Calculated properties

MS-B86bl predicts that CaMg₂Se₃ in #71 has a hole conductivity effective mass (directional harmonic mean) of 0.447 mₑ.
DFT-PBEsol predicts that TiV3Rh2Pt2 in Fmmm has a formation energy of -0.58 eV atom⁻¹.
MACE-MPA-0 (machine-learned potential) gives Ba₂YZrO₆ in #12 (+2.4% biaxial strain parallel to (001)) a V/N of 16.9 Å3/atom.
DFT-r2SCAN predicts that coesite (SiO₂) (+1% biaxial strain parallel to (010)) has a strain energy of 1.784 meV atom⁻¹ and an average in-plane stress (tensile positive) of 2.486 GPa.
DFT-r2SCAN gives CdGeBi₂ in #122 a density of states N(E) averaged over approximately EF ± 0.2 eV of 0.071 states/eV per atom.
PET-MAD-S 1.6 (machine-learned potential) predicts that W₃VC₄ in #35 (remark: without LO-TO splitting) has a maximum zone-center phonon frequency (no LO-TO splitting) of 676 cm-1.
r2SCAN+rVV10 predicts that RbCu₃S₂ in #12 has a theoretical lowest direct bandgap of 0.809 eV.
DFT-PBEsol gives CaNiCu in #74 a lowest Γ-point phonon frequency excluding acoustic modes (imaginary reported as negative) of 131.7 cm-1, an electron-phonon coupling parameter of 0.167 and an electronic mean free path at room temperature of 14.94 nm.
DFT-HSE06 gives Ti₃NiCu₈ in #164 a formation energy of 0.07 eV atom⁻¹.
r2SCAN+D3(BJ)-ATM predicts that Al₂SeSBr₂ in #2 has a formation energy of -1.30 eV atom⁻¹.
DFT-PBEsol predicts that Co4P4Se3S in R3 has a bulk modulus K of 164 GPa.
HSEsol predicts that ZnSnP₂ in #115 (+1% biaxial strain parallel to (001)) has a theoretical lowest direct bandgap of 1.244 eV. In the lab, unstrained ZnSnP2 (chalcopyrite, I-42d) shows a band gap of 1.66 eV (at Γ).
DFT-PBEsol predicts that CsRbLi₂Br₄ in #38 has a formation energy of -1.78 eV atom⁻¹.
DFT-r2SCAN gives MoNi₅ in #65 (external pressure of 2 GPa) (remark: without LO-TO splitting) a maximum zone-center phonon frequency (no LO-TO splitting) of 277 cm-1.
DFT-r2SCAN gives Ag3Co in I4/mmm (remark: not the ground state) a ρ of 9.931 g/cc, a mean nearest-neighbour distance of 2.799 Å, an a of 3.958 Å, a cell parameter along the c axis of 8.166 Å and a mean distance d_avg of the 12 nearest atoms from the Co site of 2.828 Å.
DFT-r2SCAN predicts that Cd₃HgSe₄ in #215 has a directionally averaged lattice thermal conductivity κL at room temperature of 2.075 W/m·K and a directionally averaged lattice thermal conductivity at room temperature without isotope scattering of 2.093 W/m·K.
r2SCAN+SOC gives Zn₃Hg₂Te₅ in #160 (remark: doubtful: the gap is so narrow that the bands may be inverted) a hole conductivity effective mass (directional harmonic mean) of 0.069 mₑ.
DFT (LDA) gives Zr2VAl3 in R-3m (-2.4% uniaxial strain along [0001]) a total magnetic moment per atom of 0.00 μB per atom.
DFT-PBEsol gives Al₂TaC₃ in #164 (+1% biaxial strain parallel to (101̄0)) a density of states N(E) averaged over approximately EF ± 0.2 eV of 0.298 states/eV per atom, a strain energy of 2.824 meV atom⁻¹ and an average in-plane stress (tensile positive) of 4.372 GPa.
PET-OMAD-S (machine-learned potential) gives Pb3HgSTe3 in Pm a formation energy of -0.22 eV atom⁻¹.
DFT (LDA) predicts that Lu₄Te₃SeS₃ in #5 (remark: doubtful: it includes the strain energy of another functional's geometry) has a formation energy of -1.62 eV atom⁻¹.
DFT-r2SCAN predicts that Zr₂CoAl₈ in #123 has a V/N of 16.4 Å3/atom.
DFT-HSE06 gives Ca4AsSe2Cl in I4/mmm an a of 5.900 Å, a cell parameter along the c axis of 12.07 Å, a ρ of 3.388 g/cc, a mean nearest-neighbour distance of 2.910 Å and a Ca–neighbour distance averaged over the 6 closest atoms of 2.974 Å.
DFT-PBEsol gives Sc2InAlN4 in C2/m (-2.4% uniaxial strain along [100]) (remark: without LO-TO splitting) a maximum zone-center phonon frequency (no LO-TO splitting) of 656 cm-1.
MACE-MPA-0 (machine-learned potential) predicts that La₃YNi₄ in #8 has an isotropic shear modulus μ (Hill approximation) of 14.65 GPa, a VRH-averaged elastic modulus E of 40.41 GPa, a highest Gamma-point phonon wavenumber of the calculated cell of 147.3 cm-1, a ΔE_mix vs. Cmcm LaNi and Cmcm YNi of 6.346 meV atom⁻¹, a polycrystalline Poisson's ratio ν (Hill average) of 0.379 and a longitudinal wave speed cL in a polycrystal of 3.296 km/s.
DFT-PBEsol gives MgLaAuGe₂ in #119 (remark: doubtful) a bare c-axis plasma frequency ωp,c of 5.341 eV.
DFT-PBEsol gives In2Ga3AlNP5 in Cm a bulk modulus K of 84 GPa.
evGW@r2SCAN predicts that InSbSe₃ in #36 (+3% [100] uniaxial strain) has a theoretical lowest direct bandgap of 1.375 eV. In experiments on unstrained InSbSe3 (Pnma), the band gap is 0.92 eV (optical measurement).
DFT-PBEsol predicts that CdHgS2 in C2 (+2.4% biaxial strain in the (010) plane, other dimensions held) has a lowest Γ-point phonon frequency excluding acoustic modes (imaginary reported as negative) of 29.29 cm-1.
DFT-HSE06 gives Sc₄Ir₂Au in #166 a formation energy of -0.97 eV atom⁻¹.
MACE-MPA-0 (machine-learned potential) gives Mg₅ZnSSe₂Te₃ in #6 an isotropic shear modulus μ (Hill approximation) of 16.41 GPa, a VRH-averaged elastic modulus E of 43.54 GPa, a highest Gamma-point phonon wavenumber of the calculated cell of 299.1 cm-1, a ΔE_mix vs. Pm Zn₆SSe₂Te₃ and Pm Mg₆SSe₂Te₃ of 18.72 meV atom⁻¹, a polycrystalline Poisson's ratio ν (Hill average) of 0.326 and a longitudinal wave speed cL in a polycrystal of 4.207 km/s.
PBEsol+U+SOC predicts that Gd₂Ru₃Pt in #166 has a total magnetic moment per atom of 2.30 μB per atom.